Calculated properties

EV93 gives cinnabar (HgS) [P3_221] a calculated widest gap near the Fermi level of 1.763 eV and a calculated gap between filled and empty levels of 1.763 eV. Measurements on HgS (P3221) find a band gap of 2.0 eV.

HSE06 gives Ca4TiN4 [P-1] a calculated widest gap near the Fermi level of 2.489 eV and a calculated gap between filled and empty levels of 2.489 eV.

r2SCAN+D3(BJ) gives gallium at the copper position (Ga_Cu) in stannite Cu2CdSiTe4 (sublattice concentration 1/8) (remark: doubtful) a calculated widest gap near the Fermi level of 0.322 eV.

HSE06 predicts that platinum at the indium position (Pt_In) in 3R-AgInO2 (sublattice concentration 1/7) has a calculated widest gap near the Fermi level of 1.413 eV and a calculated gap between filled and empty levels of 0.000 eV. Experimentally, undoped AgInO2 (α, delafossite, R-3m) has a band gap of 1.92 eV.

mBEEF predicts that trigonal Cd2 Mg1 S3 [P3m1] has a calculated widest gap near the Fermi level of 2.280 eV and a calculated gap between filled and empty levels of 2.280 eV.

SOGGA11-X predicts that trigonal Al4 Ga1 In3 N8 [P3m1] has a calculated widest gap near the Fermi level of 3.273 eV and a calculated gap between filled and empty levels of 3.273 eV.

r2SCAN+rVV10 gives SbSI [C2/m] a calculated widest gap near the Fermi level of 1.599 eV and a calculated gap between filled and empty levels of 1.599 eV. When SbSI (phase not stated) is measured, the optical gap is 1.95 eV (single crystal, light polarized perpendicular to spontaneous polarization, optical absorption).

HSE06 gives monoclinic Ca1 Ge1 O5 Ti1 [C2/c] a calculated widest gap near the Fermi level of 4.517 eV and a calculated gap between filled and empty levels of 4.517 eV.